First-principles data

When Mn3Fe3Si2B (No. 189) is calculated with r2SCAN meta-GGA, the volume per atom is 11.2 A^3/atom. We ran r2SCAN meta-GGA on Au2GaAlO4 (No. 164) and found that its κph,a (300 K, r2SCAN BTE) is 25.86 W/(m K), its r2SCAN lattice thermal conductivity κL in the b direction at 300 K from the phonon Boltzmann equation is 25.86 W/(m K), its κL,c(300 K) from DFT (r2SCAN) + phonon BTE is 27.05 W/(m K), its thermal-conductivity-weighted median phonon mean free path at 300 K from r2SCAN BTE calculations is 55.0 nm, its Tr(κL)/3 of the isotopically pure material at 300 K (BTE, r2SCAN functional) is 26.38 W/(m K) and its four-phonon (4ph) share of scattering among the phonons responsible for heat transport at 300 K from the Peierls–Boltzmann equation in r2SCAN is 11.0 %. We ran r2SCAN meta-GGA on Er4GeS2 (No. 63) and found that its theoretical density is 8.42 g/cm3, its formation energy with respect to competing phases is 44 meV/atom and its D(EF) is 0.57 per eV per atom. When ZrSiSe (P4/nmm) is calculated with G₀W₀@r2SCAN, the band narrowing at EF from r2SCAN to G0W0 is -3 %, the occupied bandwidth from G₀W₀ on top of r²SCAN is 11.71 eV and the G_0W_0(r²SCAN) QP spectral weight Z at the Fermi energy is 0.725. When NaAg3O2 (Ibam) is calculated with r2SCAN meta-GGA, the theoretical density is 6.61 g/cm3, the formation energy with respect to competing phases is -25 meV/atom and the cohesive energy is 3.13 eV atom⁻¹. When the (11-20) facet of YMgAg (No. 189) is calculated with r2SCAN meta-GGA, the E_surf is 1.07 J/m^2. We ran r2SCAN meta-GGA on Ti6CN3 (No. 11) and found that its calculated E_gap is 0.00 eV. When Mg30FeVO32 (No. 123) (temperature: 300, mass of: V, mass: 92.9) is calculated with Boltzmann equation in r2SCAN+U, with V's mass set to 92.9 (remark: without scattering by spins), the r2SCAN+U phonon thermal conductivity in the b direction at 300 K from the Boltzmann transport equation with one element's atomic mass changed is 26.66 W/(m K) and the phonon thermal conductivity in the c direction at 300 K from the BTE with r2SCAN+U force constants and an artificial mass for one element is 26.10 W/(m K). When SrSb3O7 (No. 62) is calculated with r2SCAN meta-GGA, the r.m.s. velocity on the Fermi surface is 1.19 10⁵ m/s, the ħω_p,a is 0.51 eV, the intraband plasma frequency for b-axis polarisation is 0.28 eV and the c-axis plasma energy ħω_p is 0.37 eV. When CuCd2BS4 (I-4) is calculated with r2SCAN meta-GGA, the volume per atom is 19.0 A^3/atom. We ran r2SCAN+rVV10 on InSnSb (P3m1) and found that its bulk modulus is 43 GPa. We ran r2SCAN meta-GGA on La2BeO4 (No. 62) and found that its theoretical density is 5.46 g/cm3, its formation energy with respect to competing phases is 17 meV/atom and its cohesive energy is 6.74 eV atom⁻¹. When hexagonal perovskite Ba3MgIr2O9 is calculated with r2SCAN meta-GGA, the net magnetization is 0.00 μB per atom. We ran r2SCAN+rVV10 on K2SeS2 (Cmc21) and found that its modulus of rigidity is 14 GPa and its tensile modulus is 35 GPa. We ran DD-r2SCANH with spin-orbit coupling on Ta3NbV4O20 (Pm) and found that its calculated E_gap is 4.26 eV. We ran r2SCAN meta-GGA on cubic Cu3N and found that its modulus of rigidity is 41 GPa and its tensile modulus is 112 GPa. When orthorhombic MgSnN2 is calculated with Boltzmann equation in r2SCAN, the off-diagonal share of the lattice thermal conductivity at 300 K from r2SCAN Boltzmann transport is 0.00 %, the lattice thermal conductivity anisotropy ratio κ_max/κ_min at 300 K (BTE, r2SCAN) is 1.15, the lattice thermal conductivity along the least conductive direction at 300 K (r2SCAN) is 42.9 W/(m K), the mean fractional phonon linewidth at T = 300 K from r²SCAN Boltzmann transport calculations is 0.40 % and the direction-averaged lattice contribution to the thermal conductivity at 300 K from Boltzmann transport theory at the r2SCAN level is 45.52 W/(m K). When Mg2GeSiN4 (Pc) (temperature: 300) is calculated with Boltzmann equation in r2SCAN, the direction-averaged lattice contribution to the thermal conductivity at 300 K from Boltzmann transport theory at the r2SCAN level is 55.90 W/(m K), the minimum over directions of the lattice thermal conductivity κl at 300 K from r2SCAN Boltzmann transport is 51.75 W/(m K), the lattice thermal conductivity anisotropy ratio κ_max/κ_min at 300 K (BTE, r2SCAN) is 1.13, the mean fractional phonon linewidth at T = 300 K from r²SCAN Boltzmann transport calculations is 0.42 % and the off-diagonal share of the lattice thermal conductivity at 300 K from r2SCAN Boltzmann transport is 0.35 %. We ran r2SCAN meta-GGA on UZrC2 (No. 166) and found that its volume per atom is 14.3 A^3/atom. Measurements on PbSbO2I (alloy, I4/mmm) find a band gap of 2.48 eV (UV/Vis diffuse reflectance). We ran HSE06+D3 on PbSbO2I (I4mm) and found that its calculated E_gap is 2.23 eV. When AlTi2O5 (No. 63) is calculated with r2SCAN+U, the bulk modulus is 201 GPa. When Tb2AlGe3 (No. 62) is calculated with Meep, on r2SCAN, the extinction ratio of the wire grid at 193 nm is 15.7 dB and the WGP transmittance at 193 nm is 31 %. When SrZnOTe (No. 186) is calculated with r2SCAN meta-GGA, the r2SCAN-BTE phonon thermal conductivity at 300 K, maximised over all directions is 5.89 W/(m K). As measured, MgSiO3 (enstatite, Pbca) has a thermal conductivity of 4.5 W/(m K) (298 K, average of literature measurements, mostly 20-35 C). When high-pressure clinoenstatite (MgSiO3) (No. 15) (temperature: 300) is calculated with Boltzmann equation in the hybrid HSE06, the average κL at 300 K (HSE06, BTE) is 10.53 W/(m K), the lattice thermal conductivity along the least conductive direction at 300 K (BTE, HSE06) is 7.49 W/(m K), the κL anisotropy (max/min) at 300 K from the HSE06 phonon BTE is 2.19, the mode-averaged relative phonon linewidth ⟨Γ/ω⟩ (HSE06 + BTE, 300 K) is 1.18 % and the coherence fraction κC/κL at 300 K (HSE06, BTE) is 5.69 %. We ran an optimally tuned hybrid (PBE-based, with a spin-orbit correction) on Y2ZrO5 (C2/c) and found that its calculated Eg,dir − Eg,fund (OT hybrid functional) is 0.00 eV. We ran the Boltzmann equation for a metal (r2SCAN, scaled by Ziman's formula, with PBEsol's spin-orbit correction) on AlHf3N2 (No. 194) and found that its phonon-limited resistivity at 77 K from the Ziman formula (r2SCAN, including any spin-orbit correction) is 6.89 μΩ-cm. Measurements on YVO4 (I41/amd) find a thermal conductivity of 8.9 W/(m K) (in the basal plane, 295 K, quasi-one-dimensional flash method) and a thermal conductivity of 12.1 W/(m K) (along c, 295 K, quasi-one-dimensional flash method). We ran r2SCAN+rVV10 on YVO4 (I41/amd) and found that its κph,a (300 K, r2SCAN BTE) is 8.32 W/(m K), its r2SCAN lattice thermal conductivity κL in the b direction at 300 K from the phonon Boltzmann equation is 8.32 W/(m K), its κL,c(300 K) from DFT (r2SCAN) + phonon BTE is 10.78 W/(m K), its thermal-conductivity-weighted median phonon mean free path at 300 K from r2SCAN BTE calculations is 25.7 nm, its Tr(κL)/3 of the isotopically pure material at 300 K (BTE, r2SCAN functional) is 9.15 W/(m K) and its four-phonon (4ph) share of scattering among the phonons responsible for heat transport at 300 K from the Peierls–Boltzmann equation in r2SCAN is 9.1 %. When BaCaSn (Pnma) is calculated with r2SCAN meta-GGA, the heat of formation is -0.82 eV atom⁻¹. When Nd4SbTe3 (No. 65) is calculated with r2SCAN+rVV10 (remark: 4f moments left out), the net magnetization is 0.00 μB per atom. When MnO2 (I4/m) (start: r²SCAN) is calculated with spin-polarised G₀W₀@r2SCAN (with PBEsol+U's spin-orbit coupling added), the r2SCAN+G0W0 band gap with SOC is 2.21 eV, the conduction band edge spin splitting (r2SCAN+G0W0 with SOC) is 0.00 eV and the r2SCAN+G0W0+SOC separation between the conduction band edge and the lowest unoccupied d state is 0.00 eV. When MgCd2Se2S (No. 36) is calculated with DD-r2SCANH with spin-orbit coupling, the calculated E_gap is 2.98 eV. We ran r2SCAN meta-GGA on HgCd4Te5 (No. 160) and found that its modulus of rigidity is 14 GPa and its tensile modulus is 38 GPa.